Crystal & Space group & Case & Method & Remark & Result & lab value \\
\hline
Cd2Mg3ZnS6 & Cm & - & SevenNet-0 (machine-learned potential) & - & formation energy -1.05 eV/atom & - \\
L12 FeCu3 & Pm-3m & - & HSE06 & not the ground state; without LO-TO splitting & highest zone-center phonon frequency 237 cm-1 & - \\
lithium niobite (LiNbO₂) & - & ε = +3% along [11-20], all other strain components zero & PBEsol & - & energy relative to the unstrained cell 10.48 meV/atom; uniaxial stress, positive in tension 12.11 GPa & - \\
ZnLa₂VO₆ & R-3 & - & HSE06 & - & calculated band gap 2.76 eV & - \\
Sc₄BS₃ & Cmmm & - & HSE06 & - & density of states within about 0.2 eV of the Fermi level 0.200 states/eV per atom; shear modulus (Hill average) 76.33 GPa; Young's modulus (Hill average) 184.4 GPa; Poisson's ratio (Hill average) 0.208; longitudinal speed of sound in a polycrystal 7.698 km/s; transverse speed of sound in a polycrystal 4.673 km/s & - \\
Pt₅In & P-62m & +0.8% biaxial strain parallel to (0001) & HSE06 & - & lowest optical phonon at the zone centre (negative if imaginary) 52.62 cm⁻¹ & - \\
MoPd3 & P63/mmc & - & PBEsol & - & lowest optical phonon at the zone centre (negative if imaginary) 98.95 cm⁻¹; resistivity from phonons at 300 K (in the basal plane) 13.28 μΩ cm; resistivity from phonons at 300 K (along c) 81.64 μΩ cm; electron-phonon coupling constant λ 0.320; electrons' mean free path at 300 K 6.067 nm & - \\
Sr4PtPd & C2/m & - & HISS & - & calculated band gap 0.00 eV & - \\
Na₂AlGaTe₄ & I-42m & - & r2SCAN+D3(BJ)-ATM & - & volume 28.5 Å³/atom & - \\
Hf₃ZrN₄ & P4/mmm & - & r2SCAN & - & phonon-limited resistivity at 300 K 16.6 μΩ cm & - \\
Mg₂BeHgZn₂S₆ & C2 & - & r2SCAN+D4 & - & hole mass (harmonic mean over directions) 0.641 m_e & - \\
Zr₂PdAg₃In₂ & P-4m2 & - & SCAN+rVV10 & doubtful: it includes the strain energy of another functional's geometry & formation energy -0.38 eV/atom & - \\
AgTlS₂ & P-4m2 & - & r2SCAN+SOC & - & formation energy -0.23 eV/atom & - \\
ZnCrF6 & R-3 & +1.2% uniaxial strain along [0001] & HISS & without LO-TO splitting & highest zone-center phonon frequency 692 cm-1 & - \\
CdZrPbO5 & P-1 & - & r2SCAN & - & formation energy -2.01 eV/atom & - \\
hexagonal GaP & - & - & PET-OMAD-S (machine-learned potential) & without LO-TO splitting & highest zone-center phonon frequency 355 cm-1 & GaP (F-43m): highest zone-centre phonon = 364.8 cm⁻¹ (far-infrared ellipsometry) \\
Al₆BP₇ & R3m & - & PBEsol & - & bulk modulus 91 GPa & - \\
HfSiC₂ & P6₃mc & under 10 GPa & PBEsol & without LO-TO splitting & highest zone-center phonon frequency 887 cm-1 & - \\
ZrAs₂O₆F₂ & P-3m1 & under 6 GPa & HSE06+D3 & doubtful: two programs disagree under rVV10 & change in volume -20.36 % & - \\
In₅Al₃As₈ & Cm & - & r2SCAN & - & calculated smallest direct gap 0.836 eV & - \\
NaKSeO₄ & I-4 & - & PBEsol & - & elastic constant C33 24.47 GPa; elastic constant C44 4.51 GPa; Poisson's ratio (Hill average) 0.392; longitudinal speed of sound in a polycrystal 3.629 km/s; transverse speed of sound in a polycrystal 1.532 km/s; elastic Debye temperature 188.2 K & - \\
MgLu₂SiO₆ & R-3 & - & r2SCAN+D3(BJ)-ATM & - & mean electronic relative permittivity 3.875; long-wavelength refractive index (mean over directions) 1.968; birefringence (extraordinary less ordinary index) -0.035 & - \\
Zn₂SnS₄ & I-4 & - & LDA & - & lowest optical phonon at the zone centre (negative if imaginary) 93.93 cm⁻¹ & - \\
BaNiO2 & Cmcm & +1.2% shear strain between [001] and [010] & rigid-ion Morse (force field) & doubtful: it relaxed to a cell whose proportions differ from the given one's by over 8% & lowest optical phonon at the zone centre (negative if imaginary) 52.56 cm⁻¹ & - \\
ZrNbMo2Ge2 & P4mm & - & r2SCAN & - & density 8.512 g/cm³; mean distance to the nearest neighbour 2.691 Å; lattice constant a 3.747 Å; lattice constant c 7.244 Å; mean distance from the Mo site to its 8 nearest neighbours 2.680 Å & - \\
CsLiPdH₂ & I4mm & - & PBEsol & - & formation energy -0.21 eV/atom & - \\
V₄Rh & C2/m & - & HSE06 & - & lowest optical phonon at the zone centre (negative if imaginary) 151.3 cm⁻¹ & - \\
MgBe₂ZnS₄ & P-42m & +2% biaxial strain parallel to (001) & B3PW91 & - & calculated band gap 4.63 eV & - \\
Zr₂In & P6₃/mmc & - & PET-OMAD-S (machine-learned potential) & - & formation energy -0.31 eV/atom & - \\
MgSnO₃ & C2/m & - & r2SCAN+D3(BJ) & - & calculated smallest direct gap 2.990 eV & - \\
Li₂LaGaO₄ & I-42m & cell parameters taken from Li₂LaAlO₄ & HSE06 & - & calculated smallest direct gap 6.239 eV & - \\
VPd₂Au & P4/mmm & +0.75% axial strain in the [100] direction & r2SCAN & - & volume 15.1 Å³/atom & - \\